Calculated properties

formula & space group & system & method & atomic volume [A^3/atom] & lab value \\
\hline
wurtzite InAs & P6$_3$mc & - & GGA-PBE & 30 & InAs (F-43m): volume = 27.79 Å³/atom (diffraction) \\
Nb2SiS & Imm2 & - & SevenNet-0 (machine-learned potential) & 16 & - \\
Sr2LaNbO6 & Pmm2 & -1.5% biaxial strain in the (001) plane & GGA-PBEsol & 17 & - \\
Ti$_4$AlC$_2$Sb & P$\bar{6}$m2 & - & PET-MAD-S 1.6 (machine-learned potential) & 14 & - \\
niobium molybdenum sulfide (NbMo$_3$S$_8$) & Pmm2 & - & r2SCAN+D3(BJ) & 18 & - \\
ordered Si$_{0.5}$Sn$_{0.5}$ & R$\bar{3}$m & +2% equibiaxial strain in (11$\bar{2}$0) & GGA-PBE & 29 & - \\
delta′-Ti$_2$N & I4$_1$/amd & - & PET-MAD-S 1.6 (machine-learned potential) & 13 & volume = 12.58 Å³/atom (diffraction) \\
anatase-type SnO$_2$ & - & -4.5% equibiaxial strain in (100) & rigid-ion Morse (force field) & 12 & unstrained SnO2 (P42/mnm): volume = 11.92 Å³/atom (diffraction) \\